First-principles data

triclinic C18H10F2N2Te4 [No. 2]
functional: r2SCAN
calculated bandgap energy: 0.0 eV

tetragonal Zr4YO10 [No. 87], shear strain of +3% between the [110] and [001] directions
functional: r2SCAN
calculated bandgap energy: 0.0 eV

rhombohedral Hg7S2Se2Te3 [No. 160]
functional: r2SCAN0
calculated bandgap energy: 0.0 eV

tetragonal AlGaAs2 [No. 115], shear strain of +5.4% between the [100] and [001] directions
functional: HSE03
calculated bandgap energy: 1.5 eV

SbAs5S3Se6 [Cm], -3% uniaxial strain along [100]
functional: LMBJ
calculated bandgap energy: 0.8 eV

Sr2Ca2Bi2Se [I4/mmm], at 1 GPa
functional: AM05
calculated bandgap energy: 0.4 eV

monoclinic Lu4Y3GdO12 [No. 6]
functional: PBEsol
calculated bandgap energy: 3.0 eV

monoclinic GeSe3 [No. 11]
functional: HSE06
remark: doubtful
calculated bandgap energy: 0.2 eV
lab value: GeSe3 (amorphous): optical gap = 2.12 eV (film, evaporated, annealed at 250 C, Tauc plot)

Hg4Te2SSe [Cm]
functional: sX-LDA
calculated bandgap energy: 0.0 eV

monoclinic CdLiI3 [No. 12], +0.8% [100] uniaxial strain
functional: HSE06+D3
calculated bandgap energy: 3.6 eV

orthorhombic Mo13Cu3 [No. 38], shear strain of +1.5% between the [100] and [001] directions
functional: r2SCAN
calculated bandgap energy: 0.0 eV

orthorhombic WSb2 [No. 58]
functional: r2SCAN+rVV10
calculated bandgap energy: 0.0 eV

C5H7N3O3 [P21/c], at 6 GPa
functional: optB88-vdW
calculated bandgap energy: 1.5 eV

Pb2HgSnS4 [R-3m]
functional: HSE06
calculated bandgap energy: 0.7 eV

tetragonal PdFe3Mn [No. 107]
functional: PBEsol
calculated bandgap energy: 0.0 eV

AuGa [Pnma]
functional: HISS
remark: doubtful: it relaxed to a cell whose proportions differ from the given one's by over 8%
calculated bandgap energy: 0.0 eV
lab value: band gap = 0 eV (a metal, no gap)

monoclinic Pd2Co3Ni2 [No. 12]
functional: r2SCAN
calculated bandgap energy: 0.0 eV

rhombohedral Al2Ca [No. 166]
functional: TM
remark: doubtful: it relaxed to a cell whose proportions differ from the given one's by over 8%
calculated bandgap energy: 0.0 eV

orthorhombic BiSc5Se4 [No. 71], +0.5% biaxial strain parallel to (001)
functional: HSE06
calculated bandgap energy: 0.0 eV

tetragonal MgBe4Te5 [No. 119], constrained to the Be4CdTe5 lattice
functional: PBEsol0
calculated bandgap energy: 3.3 eV

trigonal Al2B2P3Sb [No. 156]
functional: HISS+SOC
calculated bandgap energy: 0.0 eV

monoclinic NiLi2Br5 [No. 8], +1.6% biaxial strain parallel to (010)
functional: HSE06
calculated bandgap energy: 1.0 eV

hexagonal LaFCl2 [No. 194], +0.8% biaxial strain parallel to (0001)
functional: HSE12s
calculated bandgap energy: 6.1 eV

monoclinic CdAg2GeTe3S [No. 8], ordered Cm structure with 67% unlike-atom pairs
functional: HSE06
calculated bandgap energy: 0.7 eV